1. Hf<sub>3</sub>TiC<sub>2</sub>S<sub>2</sub> [P-3m1], -1.2% biaxial strain in the (0001) plane: DFT (r2SCAN) a-axis length 3.297 Å, cell length c 23.79 Å, density 9.961 g/cm3, mean nearest-neighbor separation 2.331 Å, shortest bond length from Ti to its first coordination sphere 2.186 Å, distance from titanium to the furthest atom in its first coordination sphere 2.186 Å
2. InGaBi<sub>2</sub> [I-42d], +1.2% biaxial strain in the (001) plane: DFT (r2SCAN) a-axis length 6.643 Å, cell length c 12.88 Å, density 7.040 g/cm3, mean nearest-neighbor separation 2.808 Å, shortest bond length from Ga to its first coordination sphere 2.767 Å, distance from gallium to the furthest atom in its first coordination sphere 2.767 Å
3. MgTl<sub>2</sub>CdF<sub>6</sub> [P4/mmm], at 6 GPa: hybrid DFT (HSE06) a-axis length 4.211 Å, cell length c 8.310 Å, density 7.432 g/cm3, mean nearest-neighbor separation 2.202 Å, shortest bond length from F to its first coordination sphere 1.899 Å, distance from fluorine to the furthest atom in its first coordination sphere 2.105 Å
4. CrCdO<sub>6</sub>I [P-31c], spins alternating (0001) planes: DFT (r2SCAN) a-axis length 5.115 Å, cell length c 9.651 Å, density 5.883 g/cm3, mean nearest-neighbor separation 1.947 Å
5. MnFe3Si4 [R3], -1.6% biaxial strain in the (0001) plane: DFT (PBEsol) a-axis length 6.170 Å, cell length c 7.762 Å, density 6.517 g/cm3, mean nearest-neighbor separation 2.255 Å, shortest bond length from Fe to its first coordination sphere 2.242 Å, distance from iron to the furthest atom in its first coordination sphere 2.738 Å
6. ScPt<sub>2</sub>Ga<sub>7</sub> [I4/mmm], +1.2% biaxial strain in the (110) plane: DFT (r2SCAN) a-axis length 4.204 Å, cell length c 19.77 Å, density 8.774 g/cm3, mean nearest-neighbor separation 2.614 Å, shortest bond length from Pt to its first coordination sphere 2.517 Å, distance from platinum to the furthest atom in its first coordination sphere 2.619 Å
7. ScInGaAlAs<sub>4</sub> [Pm], at 0.5 GPa: DFT (r2SCAN) a-axis length 7.274 Å, unit-cell parameter b 4.126 Å, cell length c 7.278 Å, density 4.545 g/cm3, mean nearest-neighbor separation 2.506 Å, shortest bond length from Ga to its first coordination sphere 2.464 Å
8. Sc2Se3 [Fddd], +1% biaxial strain in the (001) plane: hybrid DFT (HSE06) a-axis length 7.804 Å, unit-cell parameter b 10.98 Å, cell length c 22.95 Å, density 4.412 g/cm3, mean nearest-neighbor separation 2.687 Å, shortest bond length from Se to its first coordination sphere 2.686 Å [measured: Sc2Se3 (Fddd): a = 7.668, b = 10.846 Å (diffraction cell quoted from ICSD 651804, on the paper's own axes); unstrained Sc2Se3 (Sc2S3 type, orthorhombic, Fddd): density 4.55 g/cm³ (298 K)]